Computed values

crystal & symmetry & case & experiment & functional & remark & result \\
\hline
WSeTe & P-3m1 & - & - & rev-vdW-DF2 & - & calculated energy gap 0.61 eV \\
SrPbSCl2 & P2/m & constrained to the SrCaSCl2 lattice & - & r2SCAN+rVV10 & doubtful & hole effective mass m_h* harmonically averaged over directions 1.638 m_e \\
TiMoGe & Pnma & +2% [010] uniaxial strain & - & PBEsol & - & mean density of states in a window of roughly ±0.4 eV centred on E_F 0.546 states/eV per atom; elastic strain energy 2.865 meV per atom; tension-positive uniaxial stress 3.030 GPa \\
V2NbGa2 & P4/mbm & - & - & r2SCAN & - & enthalpy of formation -0.24 eV/atom \\
Mn6WFe & Amm2 & - & - & PBEsol & doubtful & density ρ 10.42 g/cm³; mean nearest-neighbour (NN) spacing 2.407 Å; a 3.892 Å; cell parameter along the b axis 5.952 Å; length of lattice vector c 7.832 Å; mean first-shell distance ⟨R⟩ for the Mn site 2.529 Å \\
Sr5Ga5Pb & P-6m2 & - & - & r2SCAN+rVV10 & - & calculated energy gap 0.00 eV \\
CuMoFe2Pt4 & P4/mmm & -0.75% biaxial strain in the (001) plane & - & vdW-DF-cx & - & net magnetization 0.82 Bohr magnetons per atom \\
hexagonal WSi2 & P6222 & +2% uniaxial strain along [0001], other dimensions held & - & SCAN & - & calculated E_g (direct) 0.913 eV \\
ZnAl2Se4 & R-3m & +2% biaxial strain parallel to (0001) & unstrained ZnAl2Se4 (I-4): volume 23.58 Å³/atom (diffraction) & rev-vdW-DF2 & - & V/N 24.4 Å3/atom \\
Ni10HgAu & C2/m & shear strain of +2.25% between the [010] and [100] directions & - & HSE06 & doubtful: the cells may be in different spin or electronic states, so their differences needn't come from the stated change & net magnetization 0.75 Bohr magnetons per atom \\
CmSe2 & Fm-3m & - & - & LDA & - & mean density of states in a window of roughly ±0.2 eV centred on E_F 0.757 states/eV per atom; average Fermi velocity 3.615 10⁵ m/s; spin polarization near the Fermi level 6.72 %; largest local spin magnetic moment μ_spin 6.282 μB \\
Sc2Mn2Ga2C & C2/m & -1.6% biaxial strain parallel to (001) & - & r2SCAN & - & distance from manganese to the furthest atom in its first coordination sphere 1.818 Å; out-of-plane strain ε_⊥ for the (001) orientation 1.231 % \\